## K2AgAs (Cmcm), Mn substituting for Ag, 12.5% Mn
GW (G0W0 from r²SCAN) results
calculated widest gap near the Fermi level: 0.853 eV
calculated gap between filled and empty levels: 0.369 eV

## monoclinic MgCdZn2O4 (P2/m, monoclinic), neutral missing magnesium atom (VMg), 32-atom cell
r²SCAN results
calculated widest gap near the Fermi level: 1.586 eV
calculated gap between filled and empty levels: 0.000 eV

## triclinic La2W2O9 (P-1, triclinic), tellurium atom occupying a tungsten lattice site (TeW) (6-fold site), 1 in 4
HISS results
calculated widest gap near the Fermi level: 5.413 eV
calculated gap between filled and empty levels: 5.413 eV

## monoclinic Cs2Co3S4 (C2/m, monoclinic), potassium atom occupying a cesium lattice site (KCs), 1 in 8
r²SCANh results
calculated widest gap near the Fermi level: 1.657 eV
calculated gap between filled and empty levels: 1.657 eV
net spin moment of the cell: 36 μB
largest spin moment on one atom: 2.579 μB

## MgZnSi2P4 (I-4), As substituting for P, 1 in 16
GGA-PBEsol results
calculated widest gap near the Fermi level: 1.158 eV
calculated gap between filled and empty levels: 1.158 eV

## monoclinic Cd2MnSbO6 (C2/m, monoclinic), copper atom occupying a cadmium lattice site (CuCd), 1 in 8
AM05 results
remark: not the ground state; doubtful
calculated widest gap near the Fermi level: 0.247 eV

## 4H-tin disulfide (P6_3mc, hexagonal)
DD-r²SCANH results
calculated widest gap near the Fermi level: 2.475 eV
calculated gap between filled and empty levels: 2.475 eV
experiment: band gap 2.22 eV (4-layer polytype, optical absorption)

## tetragonal MnS (manganese sulfide) (I-4m2, tetragonal), indium atom occupying a manganese lattice site (InMn), 1 in 16
HSE12 results
calculated widest gap near the Fermi level: 2.257 eV
calculated gap between filled and empty levels: 0.855 eV
net spin moment of the cell: 4 μB
largest spin moment on one atom: 4.493 μB

## rhombohedral Bi2Te3 (R-3m), Se substituting for Te (6-fold site), 1 in 21
DD-r²SCANH results
calculated widest gap near the Fermi level: 0.798 eV
calculated gap between filled and empty levels: 0.798 eV
experiment: undoped Bi2Te3 (tetradymite-type, R-3m): band gap 0.13 eV (300 K)

## InCl3 (indium(III) chloride), titanium atom occupying an indium lattice site (TiIn) in a sheet, 1 in 8
HSE03 results
remark: doubtful
calculated widest gap near the Fermi level: 2.475 eV

## γ-calcium sulfate (P6_422, hexagonal)
B1WC results
calculated widest gap near the Fermi level: 7.538 eV
calculated gap between filled and empty levels: 7.538 eV

## K2GeF6 (P-3m1), neutral O interstitial, 27-atom cell
LAK results
calculated widest gap near the Fermi level: 4.690 eV
calculated gap between filled and empty levels: 4.690 eV

## rhombohedral TlBiSSe (R3m, rhombohedral)
LAK results
calculated widest gap near the Fermi level: 0.924 eV
calculated gap between filled and empty levels: 0.924 eV
experiment: TlBiSSe (trigonal layered, hexagonal setting, S/Se disordered, R-3m): band gap 0.03 eV (2 K, infrared magneto-transmission)

## zinc blende magnesium selenide (F-43m, cubic), cadmium atom occupying a magnesium lattice site (CdMg), 1 in 27
DD-r²SCANH results
calculated widest gap near the Fermi level: 4.500 eV
calculated gap between filled and empty levels: 4.500 eV
experiment: undoped MgSe (zinc blende, F-43m): band gap 4.05 eV (300 K)

## MgGeP2 (I-42d), Mo substituting for Ge, 1 in 10
DD-r²SCANH results
remark: doubtful
calculated widest gap near the Fermi level: 1.039 eV
experiment: undoped MgGeP2 (sphalerite, F-43m): band gap 2.0 eV

## MgS (P42/mnm), Te substituting for S, 1 in 16
HSE06 results
calculated widest gap near the Fermi level: 3.910 eV
calculated gap between filled and empty levels: 3.910 eV

## zircon-type hafnium silicate
vdW-DF3-opt1 results
calculated widest gap near the Fermi level: 5.469 eV
calculated gap between filled and empty levels: 5.469 eV
experiment: HfSiO4 (amorphous): band gap 6.0 eV

## rhombohedral indium oxide, selenium atom occupying an indium lattice site (SeIn), 1 in 16
TASK results
calculated widest gap near the Fermi level: 2.176 eV
calculated gap between filled and empty levels: 0.000 eV
experiment: undoped In2O3 (corundum (α), R-3c): optical gap 3.7 eV

## triclinic Cd5ZnS4Se2 (P1, triclinic), chlorine atom occupying a sulfur lattice site (ClS) (site 1 of 4), 1 in 8
HSE06 results
calculated widest gap near the Fermi level: 1.732 eV
calculated gap between filled and empty levels: 0.000 eV

## rhombohedral barium bismuthate (R-3, rhombohedral), yttrium atom occupying a barium lattice site (YBa), 1 in 6
HSE06 results
calculated widest gap near the Fermi level: 0.676 eV
calculated gap between filled and empty levels: 0.000 eV

## monoclinic RbK3Au2P2 (Pm, monoclinic), neutral gold self-interstitial (Au_i), 32-atom cell
GGA-PBEsol results
calculated widest gap near the Fermi level: 0.890 eV
calculated gap between filled and empty levels: 0.000 eV

## orthorhombic Bi2Al4O9 (Pbam, orthorhombic), selenium atom occupying an oxygen lattice site (SeO) (site 2 of 4), 1 in 18
B3LYP results
remark: doubtful: this method may have relaxed the cell to another structure than the given one
calculated widest gap near the Fermi level: 3.895 eV
calculated gap between filled and empty levels: 3.895 eV

## hexagonal magnesium boron nitride
r²SCAN-L results
calculated widest gap near the Fermi level: 1.694 eV
calculated gap between filled and empty levels: 1.694 eV

## triclinic MgCd2Sn3O6 (P1, triclinic)
PBEsol+D3(BJ) results
calculated widest gap near the Fermi level: 1.421 eV
calculated gap between filled and empty levels: 1.421 eV

## hexagonal KScO2 (P6_3/mmc, hexagonal), phosphorus atom occupying an oxygen lattice site (PO), 1 in 16
HSE06 results
calculated widest gap near the Fermi level: 2.513 eV
calculated gap between filled and empty levels: 0.000 eV
net spin moment of the cell: 1 μB
largest spin moment on one atom: 0.461 μB

## titanite-type CaGe2O5 (C2/c), Cu substituting for Ge (4-fold site), 1 in 8
HSE06 results
calculated widest gap near the Fermi level: 2.152 eV
calculated gap between filled and empty levels: 1.652 eV
net spin moment of the cell: 3 μB
largest spin moment on one atom: 1.012 μB

## triclinic Hg3As2Cl2 (P-1, triclinic), phosphorus atom occupying an arsenic lattice site (PAs), 1 in 10
r²SCAN+D3(BJ) results
calculated widest gap near the Fermi level: 1.120 eV
calculated gap between filled and empty levels: 1.120 eV

## rhombohedral Ge13Si3 (R3m, rhombohedral), aluminum atom occupying a germanium lattice site (AlGe) (site 9 of 13), 1 in 39
HSE06 results
remark: doubtful
calculated widest gap near the Fermi level: 0.679 eV

## chalcopyrite CuBS2, indium atom occupying a copper lattice site (InCu), 1 in 10
revPBE0 results
calculated widest gap near the Fermi level: 1.532 eV
calculated gap between filled and empty levels: 1.514 eV
experiment: undoped CuBS2 (I-42d): band gap 3.61 eV (powder, UV-Vis diffuse reflectance)

## tetragonal Cs2HgF4 (I4/mmm, tetragonal), rubidium atom occupying a cesium lattice site (RbCs), 25% Rb
GGA-PBEsol results
calculated widest gap near the Fermi level: 1.927 eV
calculated gap between filled and empty levels: 1.927 eV

## famatinite-type In3GaAs4 (I-42m)
HSE06 results
calculated widest gap near the Fermi level: 0.557 eV
calculated gap between filled and empty levels: 0.557 eV
experiment: In0.75Ga0.25As (alloy, F-43m): band gap 0.57 eV (12 K, band-to-band photoluminescence peak)

## tetragonal Rb3PtH5 (P4/mbm, tetragonal), neutral missing rubidium atom (VRb) (8-fold site), 36-atom cell
HSE06 results
calculated widest gap near the Fermi level: 3.584 eV
calculated gap between filled and empty levels: 0.035 eV
net spin moment of the cell: 1 μB
largest spin moment on one atom: 0.349 μB